Computed values

HfZr2O6 (space group Immm)
functional: GGA-PBE
calculated band gap: 3.4 eV

Sc2GaAlO6 (space group R3)
functional: r²SCANh
calculated direct band gap: 6.046 eV

HfSc3N4 (space group Pm-3m)
functional: GGA-PBE
average DOS within approximately ±0.2 eV of the Fermi level: 0.149 states/eV per atom
shear modulus (VRH average): 173.7 GPa
isotropic Young's modulus in the Voigt–Reuss–Hill (VRH) scheme: 413.1 GPa
elastic stiffness constant C11: 453.1 GPa
elastic stiffness constant C12: 105.3 GPa
elastic stiffness constant C44: 173.7 GPa

bismuth oxide bromide (space group Pnma)
functional: GGA-PBEsol
volume: 21 Å3/atom
measured: BiOBr (P4/nmm): volume 20.64 Å³/atom (diffraction)

ZrSn4S8Se2 (space group P3m1), +1.5% (0001) biaxial strain, out-of-plane dimension fixed
functional: PBE+D3(BJ)
average distance from each atom to its closest neighbor: 2.616 Å
shortest Se–neighbor distance in the first coordination shell: 2.702 Å
maximum first-shell Se–neighbour separation r_max: 2.703 Å

Na2MnCl4 (space group Pbam), in the ferromagnetic phase
functional: PBE0
net spin moment: 0.7 μB/atom

SnZnTeSe (space group R3m)
functional: GGA-PBE
bulk modulus B: 33 GPa

WTiMoS6, isolated sheet
functional: optB86b-vdW
EA: 6.0 eV

α-manganese(II) sulfate
functional: MACE-MPA-0 (machine-learned potential)
volume: 13 Å3/atom
measured: volume 12.09 Å³/atom (diffraction)

InGaAsSb (space group Pmm2), +1.5% biaxial strain parallel to (010)
functional: LDA
strain energy per atom: 4.391 meV atom⁻¹
mean in-plane stress σ∥ (positive = tensile): 1.631 GPa

chalcopyrite AgInSe2 (space group I-42d)
functional: GGA-PBE
bulk modulus B: 45 GPa
measured: bulk modulus 42 GPa (chalcopyrite)

MoWO4 (space group Pc)
functional: SevenNet-l3i5 (machine-learned potential)
remark: doubtful: it relaxed to a cell whose proportions differ from the given one's by over 8%
lowest optical-branch frequency at the BZ center (negative for an imaginary mode): 77.90 cm^-1

ReSTe (space group P6_3mc)
functional: PBE+D3(BJ)
remark: without LO-TO splitting
top zone-centre optical mode: 376 cm^-1

HfSSe (space group P3m1), P3m1 site ordering, fraction of unlike pairs = 25%
functional: HSE06@PBE
calculated band gap: 1.1 eV

Al2GaAs3 (space group I-4m2), +2% biaxial strain in the (110) plane
functional: SevenNet-l3i5 (machine-learned potential)
volume: 24 Å3/atom

rubidium silver bismuth chloride (space group P4/mmm)
functional: GGA-PBE
E_f: -1.3 eV per atom

erbium niobate (space group I-4m2)
functional: GGA-PBEsol
average DOS within approximately ±0.2 eV of the Fermi level: 1.635 states/eV per atom
spin polarization around the Fermi energy: -100 %
highest spin moment of any atom: 2.844 μ_B

KLaNbRuO6 (space group F-43m), uniaxially strained by -1.5% along [111]
functional: r²SCAN
remark: doubtful
average DOS within approximately ±0.2 eV of the Fermi level: 0.266 states/eV per atom
spin polarization around the Fermi energy: -99.47 %
highest spin moment of any atom: 0.807 μ_B

BeZnSeTe (space group R3m)
functional: PET-OMat-S (machine-learned potential)
E_f: -0.5 eV per atom

Ge2SSe, isolated sheet, +1.2% equibiaxial in-plane strain
functional: GGA-PBEsol
strain energy per atom: 2.019 meV atom⁻¹
mean in-plane stress (σxx + σyy)/2 (negative in compression): 0.760 N/m

Ni2Pd (space group P-3m1)
functional: GGA-PBE
mass per unit volume: 9.825 g/cm³
average distance from each atom to its closest neighbor: 2.514 Å
cell parameter a: 2.642 Å
unit-cell parameter c: 6.258 Å
average distance from the Ni site to its 12 nearest neighbors: 2.597 Å

C54 titanium disilicide (space group Fddd), +3% (010) biaxial strain, out-of-plane dimension fixed
functional: r²SCAN
average DOS within approximately ±0.2 eV of the Fermi level: 0.366 states/eV per atom
strain energy per atom: 33.81 meV atom⁻¹
mean in-plane stress σ∥ (positive = tensile): 11.92 GPa

TiMoSi (space group P-62m)
functional: r²SCAN
average DOS within approximately ±0.2 eV of the Fermi level: 0.834 states/eV per atom

AgCuCl2 (space group R-3m), at 12 GPa
functional: GGA-PBEsol
volume: 15 Å3/atom

SnZnS2 (space group P-6m2)
functional: PBE0@PBE
calculated band gap: 2.6 eV

InAlSb2 (space group P-4m2), at 2 gigapascals
functional: LDA
volume: 30 Å3/atom

LiMgAuSn (space group F-43m)
functional: WC
remark: doubtful
avg. Fermi velocity vF: 7.939 10⁵ m/s

B4N3As (space group Pmm2), at the lattice parameters of B4N3P
functional: PBE+D3(BJ)
average distance from each atom to its closest neighbor: 1.507 Å
average distance from the As site to its 3 nearest neighbors: 1.740 Å

MgCdZn2Te4 (space group Pm)
functional: GGA-PBE
E_f: -0.6 eV per atom

Ag3AuI4 (space group P3m1)
functional: PBE0@PBE
calculated direct band gap: 2.593 eV

rock salt zirconium mononitride (space group Fm-3m), uniaxially strained by -0.75% along [001]
functional: GGA-PBEsol
remark: without LO-TO splitting
top zone-centre optical mode: 521 cm^-1

Cs2AgYCl6 (space group P4/mmm)
functional: GGA-PBEsol
bulk modulus B: 22 GPa